DFT results

With PET-OMAD-S (machine-learned potential), we obtain for Hf2AgCd (space group P4mm) a cell volume per atom of 19.9 A^3/atom.

Calculations on NaFeMo2O8 (space group C2/c) with PBE+U yield a cell volume per atom of 15.6 A^3/atom.

As measured, Pt3Gd (Pm-3m) has a volume of 17.12 Å³/atom (diffraction). Calculations on Pt₃Gd (space group Pm3̄m) with r²SCAN yield a cell volume per atom of 17.5 A^3/atom.

With SevenNet-l3i5 (machine-learned potential), we obtain for CrGe₂S₃ (space group Immm) (remark: doubtful: it relaxed to a cell whose proportions differ from the given one's by over 8%) a cell volume per atom of 18.5 A^3/atom.

With PET-OMat-S (machine-learned potential), we obtain for Ni₂PtFe (space group Pmma) a cell volume per atom of 12.4 A^3/atom.

Calculations on PbCdSSe (space group R3m) (under biaxial strain of -2% in the (101̄0) plane) with PBEsol yield a cell volume per atom of 23.4 A^3/atom.

With LDA, we obtain for Hf₂PbBaO₆ (space group P4/mmm) a cell volume per atom of 13.8 A^3/atom.

Calculations on MnFeCo4Ni2 (space group P3m1) with MEAM (force field) yield a cell volume per atom of 11.3 A^3/atom.